Q: What does hybrid DFT (HSE06) give for orthorhombic Pt2Pd2Zn (space group Immm)?
A: The volume is 14.8 Å³/atom.

Q: What does r2SCAN+D3(BJ) give for alpha-NSe (at 0.5 GPa)?
A: The lattice constant a is 9.580 Å, the lattice constant b is 9.636 Å, the lattice constant c is 6.331 Å, the density is 4.363 g/cm³, the mean distance to the nearest neighbour is 1.786 Å and the shortest distance from N to its first shell of neighbours is 1.784 Å.
In experiments on NSe (monoclinic, C2/c) at ambient pressure, the density is 4.2 g/cm³. In experiments on NSe (C2/c), a = 9.65, b = 9.73, c = 6.47 Å (on the paper's own axes).

Task: estimate the DFT (LDA) result for trigonal MnTeF (space group P3m1) (remark: not the ground state).
Answer: lowest optical phonon at the zone centre (negative if imaginary) 118.2 cm⁻¹

Task: estimate the DFT (r2SCAN) result for monoclinic Li2BaCdSb2 (space group C2/m) (remark: doubtful: the gap is so narrow that the bands may be inverted).
Answer: mean electron effective mass 0.35 m_e